Simulation summary

[MS-PBEl] As₂STe₂ (space group No. 166): calculated band gap E_g = 0.64 eV
[PBEsol] Cu₅Pt₂ (space group No. 15), (001) surface plane, slab thickness = 6.8 Å: DOS within ~0.2 eV of E_F = 0.453 states/eV per atom
[PBEsol] Ge₆MgRh₄ (space group No. 121) (remark: without LO-TO splitting): maximum zone-center phonon frequency (no LO-TO splitting) = 301 cm⁻¹
[r2SCAN] AlInMg₄Ru₂ (space group No. 12): calculated band gap E_g = 0.00 eV
[HSE06] Y2CuZnAs2O2 (space group P-4m2), Ga substituting for Zn, 1 in 4: energy of substitution = -0.29 eV
[HSE06] PdS₂V (space group No. 187): DOS within ~0.2 eV of E_F = 0.340 states/eV per atom, mean magnitude of the group velocity on the Fermi surface = 4.462 10⁵ m/s
[rev-vdW-DF2] GeIrPt (space group No. 216): DOS within ~0.4 eV of E_F = 0.344 states/eV per atom
[HSE06] As₅Ga₇P₂ (space group No. 8): calculated largest gap near E_F = 1.655 eV, calculated electronic gap between occupied and empty levels = 1.655 eV
[r2SCAN+SOC] CsLi₂Sb (space group No. 59), (100) surface plane, slab thickness = 19.1 Å: calculated band gap E_g = 1.32 eV
[HSE06+D3(BJ)] Mo₄SSe₆Te (space group No. 6), neutral V_Mo center (site 4 of 4), 24-atom cell, chemical potentials of the pure elements (remark: doubtful: it includes the strain energy of another functional's geometry): E_form = 5.90 eV
[HSE06] WMo3S4Se4 (space group Pmm2), neutral Se vacancy (next to 2 Mo and 1 W), 24-atom cell: calculated largest gap near E_F = 0.674 eV, calculated electronic gap between occupied and empty levels = 0.674 eV
[LDA] Sc₇Te (space group No. 63), Se_Te center, site fraction 1/4: DOS within ~0.4 eV of E_F = 1.384 states/eV per atom
[HSE06] Ga₂GeS (space group No. 122), (110) surface plane, slab thickness = 4.0 Å: electron affinity = 3.42 eV
[r2SCAN] HfCo5 (space group F-43m), neutral Co vacancy (16-fold site), 24-atom cell: DOS within ~0.4 eV of E_F = 0.938 states/eV per atom, spin polarization ratio near the Fermi energy = -61.02 %, total spin magnetic moment of the cell = 28.27 μB, largest atomic spin magnetic moment = 1.859 μB
[r2SCAN] BaMnP (space group No. 129), (100) surface plane, slab thickness = 7.5 Å: E_vac − E_F = 2.88 eV
[r2SCAN-L] MgSe₅Sn₄ (space group No. 12), I_Se center (site 2 of 3), site fraction 1/15 (remark: doubtful: it includes the strain energy of another functional's geometry): energy of substitution = 0.63 eV
[PET-MAD-S 1.6 (machine-learned potential)] Ge₂MoSi₂W (space group No. 38), (010) surface plane, slab thickness = 6.9 Å: surface energy γ = 1.87 J/m^2
[r2SCAN] B₂MnMo₄Si (space group No. 69), neutral V_Mn center, calculated in a cell of 32 atoms (remark: not the ground state): DOS within ~0.4 eV of E_F = 0.515 states/eV per atom, spin polarization ratio near the Fermi energy = 16.24 %, total spin magnetic moment of the cell = 7.663 μB, largest atomic spin magnetic moment = 2.642 μB
[r2SCAN] Al₆Co₂Ni₃Rh (space group No. 38), neutral Co_Al center (next to 6 Al, 4 Co, 2 Ni and 2 Rh), calculated in a cell of 24 atoms: spin polarization ratio near the Fermi energy = -11.72 %, total spin magnetic moment of the cell = 6.845 μB, largest atomic spin magnetic moment = 2.063 μB
[LDA] CuSbU (space group No. 194), Zr_U center, site fraction 1/12 (remark: doubtful: it includes the strain energy of another functional's geometry): energy of substitution = -1.02 eV
[vdW-DF-C09] Mo₅W₄ (space group No. 139), (110) surface plane, slab thickness = 20.0 Å (remark: doubtful): DOS within ~0.2 eV of E_F = 0.629 states/eV per atom
[r2SCAN+D3(BJ)-ATM] β-Li₃O₄Ta, Ge_Ta center, site fraction 1/4: calculated largest gap near E_F = 4.056 eV, calculated electronic gap between occupied and empty levels = 0.452 eV; vs experimental value: undoped Li3O4Ta (C2/c): smallest direct gap = 4.85 eV (diffuse reflectance)
[WC] LaNi₁₀Sc (space group No. 47), neutral V_Ni center (site 5 of 5), 24-atom cell, chemical potentials of the pure elements (remark: doubtful: it includes the strain energy of another functional's geometry): E_form = 2.07 eV
[HISS] La₃N₆Ti₂, (101)-oriented film, about 8 Å thick, orientation given in the ordered crystal's axes, with chromium in place of the outermost titanium: net magnetization = 0.09 Bohr magnetons per atom